Simulation summary

Crystal & Space group & Case & Functional & Remark & Result & measured \\
\hline
tetragonal RbMgTlF$_{4}$ & I4mm & - & mBEEF & - & effective mass of electrons 0.67 mₑ & - \\
cubic Cs$_{2}$CdSnBr$_{6}$ & Fm$\bar{3}$m & - & DFT (PBEsol) & - & mean clamped-ion dielectric constant 5.006; direction-averaged n(0) 2.237; optical birefringence (extraordinary minus ordinary) 0.000 & - \\
SmRh3C & Pm-3m & - & HSE06 hybrid DFT & - & D(E) averaged from about 0.4 eV below to about 0.4 eV above E$_{F}$ 0.900 states/eV per atom; spin polarization near E$_{F}$ 82.89 %; maximum local spin moment 5.270 μ_B & - \\
tetragonal AgCoB & P4/nmm & - & DFT (PBEsol) & - & incompressibility 179 GPa & - \\
LaCuAu2 & I4/mmm & - & vdW-DF-C09 & - & volume per atom 20.1 Å³ per atom & - \\
Pt8NiPd & P4/m & - & DFT-LDA & - & D(E) averaged from about 0.2 eV below to about 0.2 eV above E$_{F}$ 1.772 states/eV per atom; spin polarization near E$_{F}$ -15.05 %; maximum local spin moment 0.629 μ_B & - \\
orthorhombic Al$_{3}$GaP$_{2}$As$_{2}$ & Amm2 & under uniaxial strain of -0.8% in the [100] direction & r2SCAN meta-GGA & - & volume per atom 21.5 Å³ per atom & - \\
rhombohedral NbS$_{2}$ & R$\bar{3}$m & - & r2SCAN+D3(BJ) & - & a 3.370 Å; cell parameter along the c axis 18.13 Å; density 4.386 g/cc; average nearest-neighbor distance 2.473 Å; average bond length from Nb to its 6 closest atoms 2.473 Å & NbS2 (rhombohedral, R3m): density 4.4 g/cm³ (298 K) \\
BaVO2 & R-3m & - & HSE06 hybrid DFT & not the ground state; doubtful & computed E$_{gap}$ 0.84 eV & - \\
monoclinic KLiMg$_{3}$O$_{4}$ & Cm & - & DFT-LDA & - & volume per atom 11.7 Å³ per atom & - \\
beta-Al$_{2}$TiO$_{5}$ & Cmcm & biaxially strained by +1.5% in the (100) plane & r2SCAN+D3(BJ)-ATM & - & computed direct band gap 3.717 eV & - \\
rhombohedral GaAlN$_{2}$ & R3m & - & MS2 & - & computed E$_{gap}$ 2.90 eV & - \\
MgScNO & P4/mmm & +2.4% uniaxial strain along [001], other dimensions held & DD-RSH-CAM & - & computed direct band gap 2.358 eV & - \\
Ba2SrWO6 & C2/m & - & r2SCAN meta-GGA & - & ω$_{max}$(Γ) of the simulation cell 812.5 1/cm & - \\
monoclinic Ba$_{2}$MgIn$_{3}$ & Cm & biaxially strained by -0.75% in the (001) plane & DFT (PBEsol) & - & softest optical mode frequency at q = 0 (negative if unstable) 57.67 1/cm & - \\
tetragonal IrRh$_{2}$Pt & I4/mmm & - & r2SCAN meta-GGA & - & ρ(300 K) 7.5 μΩ cm & - \\
hexagonal ZnO & P6$_{3}$mc & - & r2SCAN meta-GGA & doubtful & mean clamped-ion dielectric constant 4.466; direction-averaged n(0) 2.113 & ZnO (2H, P63mc): electronic permittivity 3.72; ZnO (zincite, P63mc): refractive index 2.008 (at 589 nm) \\
2H-ScCuO$_{2}$ & P6$_{3}$/mmc & under uniaxial strain of +1% in the [0001] direction & r2SCAN meta-GGA & - & a 3.205 Å; cell parameter along the c axis 11.46 Å; density 4.575 g/cc; average nearest-neighbor distance 1.905 Å; minimum first-shell coordination distance d$_{min}$ of O 1.833 Å; longest O–X distance (X = first-shell neighbor) 1.833 Å & unstrained ScCuO2 (P63/mmc): a = 3.219, c = 11.404 Å (300 K, diffraction) \\
YSF & Pnma & -2% biaxial strain in the (001) plane & DFT (PBEsol) & - & low-frequency dielectric constant 11.6 & - \\
monoclinic ScGaAl$_{2}$N$_{4}$ & Pm & at 8 gigapascals & r2SCAN meta-GGA & - & volume per atom 11.1 Å³ per atom & - \\
rhombohedral Ca$_{2}$LaNbO$_{6}$ & R3 & - & r2SCAN meta-GGA & - & a 5.771 Å; cell parameter along the c axis 14.96 Å; density 4.708 g/cc; average nearest-neighbor distance 2.101 Å; minimum first-shell coordination distance d$_{min}$ of O 1.951 Å; longest O–X distance (X = first-shell neighbor) 2.395 Å & - \\
Mg4SnS3Se2 & Imm2 & - & DFT (PBEsol) & - & incompressibility 67 GPa & - \\
hexagonal CrRh$_{3}$ & P6$_{3}$/mmc & - & r2SCAN+SOC & - & D(E) averaged from about 0.2 eV below to about 0.2 eV above E$_{F}$ 1.085 states/eV per atom; maximum local spin moment 2.840 μ_B; maximum absolute m$_{orb}$ over all atomic sites 0.035 μ_B & - \\
triclinic Ag$_{2}$ZnSiS$_{2}$TeSe & P1 & - & MACE-MPA-0 (machine-learned potential) & - & polycrystalline transverse sound velocity 1.771 km s⁻¹; θ$_{D}$ from elastic constants 204.3 K & - \\